| Crystal | Space group | Case | Method | Result | measured |
|---|---|---|---|---|---|
| Ba2Sc2O5 | Pbam | at 6 GPa | hybrid DFT (HSE06) | calculated smallest direct gap 4.420 eV | - |
| BaCu2O2 | I41/amd | +3% biaxial strain in the (001) plane, other dimensions held | DFT (r2SCAN) | calculated smallest direct gap 1.567 eV | - |
| O6 Pb2 Sn1 Ti1 | Fm-3m, #225 | under biaxial strain of +2.25% in the (001) plane | DFT-LDA | calculated smallest direct gap 2.179 eV | - |
| F2 Ge1 H3 N1 O1 S1 | P-1, #2 | under 0.5 GPa | HSE06+D3 | calculated smallest direct gap 7.063 eV | - |
| K2Ti4O9 | C2/m | +2.4% uniaxial strain along [010], other dimensions held | DD-RSH-CAM | calculated smallest direct gap 6.650 eV | unstrained K2Ti4O9 (C2/m): band gap = 3.54 eV (optical absorption edge) |
| Tl2PdS2 | Cmc21 | on the lattice of K2PdS2 | hybrid DFT (HSE06) | calculated smallest direct gap 0.949 eV | - |
| Mg4 Se5 Sn1 | R-3m, #166 | - | r2SCAN0 | calculated smallest direct gap 2.909 eV | - |
| Ga2Al2As3Sb | R3m | on the lattice of Ga2Al2P3Sb | hybrid DFT (HSE06) | calculated smallest direct gap 1.155 eV | - |
| Cd1 Mg2 O4 Zn1 | P3m1, #156 | under biaxial strain of +1.2% in the (0001) plane | GW (G0W0 from r2SCAN) | calculated smallest direct gap 2.332 eV | - |
| CsCdCoH6 | P312 | at 3 GPa | hybrid DFT (HSE06) | calculated smallest direct gap 4.186 eV; hole mass (harmonic mean over directions) 0.699 m_e | - |
| Mg7 Se5 Te2 | R3m, #160 | - | DFT (r2SCAN) | calculated smallest direct gap 2.210 eV | - |
| Li4 O5 U1 | I4/m, #87 | - | M08-SO | calculated smallest direct gap 8.127 eV | - |
| F3 K3 O3 Te1 | R3, #146 | (0001) plane strained biaxially by +3%, remaining dimensions unchanged | hybrid DFT (HSE06) | calculated smallest direct gap 4.567 eV; mean in-plane stress, positive in tension 2.350 GPa | - |
| C4 Mn1 N1 S5 | C2/c, #15 | under 4 GPa | hybrid DFT (HSE06) | calculated smallest direct gap 1.631 eV; hole mass (harmonic mean over directions) 0.956 m_e | - |
| B1 Cl5 H3 N1 Pb1 Si1 | P2_1/m, #11 | - | rVV10 | calculated smallest direct gap 4.201 eV | - |
| SnSi3Te8 | C2 | - | N12 | calculated smallest direct gap 1.031 eV | - |
| Sr2GeO4 (strontium orthogermanate) | Fddd, #70 | uniaxial [100] strain of +1.6%, laterally clamped | hybrid DFT (HSE06) | calculated smallest direct gap 5.261 eV | - |
| Ca3 Mg1 Mo4 O16 | C2, #5 | - | DD-PBE0 | calculated smallest direct gap 4.673 eV | - |
| cubic potassium hexabromotellurate(IV) | - | -2% uniaxial strain parallel to [001] | evGW@r2SCAN | calculated smallest direct gap 4.097 eV | - |
| Hg2 S3 Sn4 Te3 | Pm, #6 | under 1 GPa | HSEsol | calculated smallest direct gap 1.020 eV | - |
| Be1 Pb4 S1 Se4 | I4/m, #87 | - | DFT (PBEsol) | calculated smallest direct gap 0.878 eV | - |
| B1 Ga1 N2 | P-6m2, #187 | under 3 GPa | DSH | calculated smallest direct gap 3.691 eV | - |
| Br10 Cs1 P2 Rb3 | Pmm2, #25 | - | hybrid DFT (HSE06) | calculated smallest direct gap 3.415 eV; hole mass (harmonic mean over directions) 1.892 m_e | - |
| Ca1 Cd3 O4 | Cmmm, #65 | under biaxial strain of +0.5% in the (001) plane | B1WC | calculated smallest direct gap 1.352 eV | - |
| O6 Sr2 Ti1 Zr1 | P4mm, #99 | - | DFT (r2SCAN) | calculated smallest direct gap 2.760 eV | - |
| FeSi-type RuSi | P213 | -0.75% biaxial strain in the (111) plane | hybrid DFT (HSE06) | calculated smallest direct gap 0.873 eV | unstrained RuSi (P213): band gap = 0.26 eV (electrical transport) |
| SiBr4 (silicon(IV) bromide) | I-43m, #217 | - | HSE06+D3 | calculated smallest direct gap 5.596 eV; hole mass (harmonic mean over directions) 1.999 m_e | - |
| double perovskite strontium aluminum tantalate | - | under biaxial strain of +1.5% in the (110) plane | r2SCAN0 | calculated smallest direct gap 6.085 eV; median energy of the optical transitions 12.22 eV | - |
| Kr (krypton) | P6_3/mmc, #194 | +2% uniaxial strain parallel to [1-100] | rVV10 | calculated smallest direct gap 6.748 eV | unstrained Kr (solid, Fm-3m): band gap = 11.6 eV (single crystal) |
| C3I3N3 | R-3c | - | HSE06+D3(BJ) | calculated smallest direct gap 3.652 eV; shear modulus (Hill average) 7.21 GPa; Young's modulus (Hill average) 18.20 GPa; Poisson's ratio (Hill average) 0.262 | - |
| C2H10N2OSe3W | P2_1/c, #14 | - | HSE06+D3 | calculated smallest direct gap 2.901 eV | - |
| InGa5Al2As8 | C2 | - | mBEEF | calculated smallest direct gap 1.032 eV | - |